Computed values

Formula; Symmetry; Theory; Remark; Formation energy [eV/atom]; measured
γ-cobalt metavanadate; -; PBE+U; -; -2.11; -
Ti₆C₅N; C2/m; r2SCAN; -; -1.22; -
titanium scandium bismuth oxide Ti₂ScBiO₆; R3; PBEsol; -; -2.67; -
sodium cesium telluride NaCsTe; P4/nmm; r2SCAN; -; -0.93; -
Sn₂CGe; R3m; r2SCAN; -; 0.65; -
lanthanum iron aluminum oxide La₂FeAlO₆; C2/m; revPBE; doubtful: it includes the strain energy of another functional's geometry; -2.60; -
calcium metaniobate; Fm3̄m; PBE; -; -2.77; CaNb2O6 (Pbcn): formation enthalpy = -2664 kJ/mol (powder, 298.15 K)
GeHf2N4; P21/m; PBEsol; -; -1.03; -